First-principles data

Calculations on SbTe3 [R3m] (at 8 GPa) with PBEsol yield an a-axis lattice constant of 3.753 Å, a unit-cell parameter c of 25.53 Å, a density of 8.072 g/cm3, a mean NN distance of 3.001 Å, a shortest Sb nearest-neighbour distance of 2.962 Å and a distance from Sb to its farthest first-shell neighbor of 2.998 Å. With PBEsol, we obtain for orthorhombic InGaAlN₃ [Cmc2₁, No. 36] an a-axis lattice constant of 3.257 Å, a cell length b of 17.07 Å, a unit-cell parameter c of 5.308 Å, a density of 5.707 g/cm3, a mean NN distance of 1.936 Å and a shortest Al nearest-neighbour distance of 1.877 Å. With r2SCAN, we obtain for tetragonal LaInN₂ [P4/mmm, No. 123] (pressurized to 3 GPa) an a-axis lattice constant of 3.558 Å, a unit-cell parameter c of 4.952 Å, a density of 7.462 g/cm3, a mean NN distance of 2.476 Å, a shortest In nearest-neighbour distance of 2.476 Å and a distance from In to its farthest first-shell neighbor of 2.516 Å. Calculations on Co3Sn2S2 [R-3m] (spins ferromagnetic) with PBEsol yield an a-axis lattice constant of 5.290 Å, a unit-cell parameter c of 12.98 Å, a density of 7.574 g/cm3 and a mean NN distance of 2.282 Å. In the lab, Co3Sn2S2 (rhombohedral, R-3m) shows a = 5.37 Å and a density of 7.23 g/cm³ (calculated from lattice parameters). With r2SCAN, we obtain for hexagonal LiBa₃N [P6₃/mmc, No. 194] an a-axis lattice constant of 8.272 Å, a unit-cell parameter c of 6.872 Å, a density of 3.530 g/cm3 and a mean NN distance of 2.996 Å. Experimentally, it has a = 8.182, c = 6.922 Å (powder X-ray diffraction). Calculations on trigonal AlBN₂ [P3m1, No. 156] ((0001) in-plane biaxial strain of -2%) with PBEsol yield an a-axis lattice constant of 2.785 Å, a unit-cell parameter c of 9.410 Å, a density of 3.458 g/cm3, a mean NN distance of 1.648 Å, a shortest N nearest-neighbour distance of 1.518 Å and a distance from N to its farthest first-shell neighbor of 1.892 Å. With rev-vdW-DF2, we obtain for trigonal GeBi₂Sb₂Te₇ [P-3m1, No. 164] ((0001) in-plane biaxial strain of +1%) an a-axis lattice constant of 4.391 Å, a unit-cell parameter c of 23.52 Å, a density of 6.882 g/cm3, a mean NN distance of 3.066 Å, a shortest Te nearest-neighbour distance of 3.024 Å and a distance from Te to its farthest first-shell neighbor of 3.275 Å. Calculations on LaAlRu [Imma] with PBE yield an a-axis lattice constant of 5.877 Å, a cell length b of 5.910 Å, a unit-cell parameter c of 6.977 Å, a density of 7.317 g/cm3, a mean NN distance of 2.748 Å and a shortest La nearest-neighbour distance of 2.809 Å. Calculations on monoclinic HfTi₃Si₄ [Pm, No. 6] ((001) in-plane biaxial strain of +3%) with r2SCAN yield an a-axis lattice constant of 5.211 Å, a cell length b of 3.777 Å, a unit-cell parameter c of 6.456 Å, a density of 5.677 g/cm3, a mean NN distance of 2.543 Å and a shortest Ti nearest-neighbour distance of 2.591 Å. Calculations on InGaAlP3 [Imm2] with PBE yield an a-axis lattice constant of 3.988 Å, a cell length b of 3.994 Å, a unit-cell parameter c of 17.02 Å, a density of 3.730 g/cm3 and a mean NN distance of 2.422 Å. Calculations on Sc3C2Cl [P-3m1] with PBEsol yield an a-axis lattice constant of 3.360 Å, a unit-cell parameter c of 8.906 Å, a density of 3.705 g/cm3 and a mean NN distance of 2.328 Å. With PBE+U, we obtain for Sr2MnP2O8 [C2/m] an a-axis lattice constant of 11.77 Å, a cell length b of 5.287 Å, a unit-cell parameter c of 6.607 Å and a ∠(a, c) of the conventional cell of 106.0 °. Calculations on tetragonal FeGa₂Te₄ [P-42m, No. 111] with PBE yield an a-axis lattice constant of 5.983 Å, a unit-cell parameter c of 6.106 Å, a density of 5.361 g/cm3, a mean NN distance of 2.633 Å, a shortest Te nearest-neighbour distance of 2.611 Å and a distance from Te to its farthest first-shell neighbor of 2.686 Å. With PBEsol, we obtain for γ-TiH [P42/mmc] an a-axis lattice constant of 2.916 Å, a unit-cell parameter c of 4.553 Å, a density of 4.192 g/cm3 and a mean NN distance of 1.850 Å. Calculations on alpha-CdP₂ with PBE yield an a-axis lattice constant of 10.00 Å, a cell length b of 5.477 Å, a unit-cell parameter c of 5.243 Å, a density of 4.032 g/cm3 and a mean NN distance of 2.315 Å. When it is measured, a = 9.9, b = 5.408, c = 5.171 Å (diffraction, on the paper's own axes) and the density is 4.19 g/cm³ (α, single crystal, directly measured density). Calculations on Y3TiO6 [P-62m] (+2.25% biaxial strain in the (0001) plane) with r2SCAN yield an a-axis lattice constant of 6.983 Å, a unit-cell parameter c of 4.163 Å, a density of 3.879 g/cm3, a mean NN distance of 2.068 Å, a shortest Ti nearest-neighbour distance of 1.903 Å and a distance from Ti to its farthest first-shell neighbor of 2.081 Å.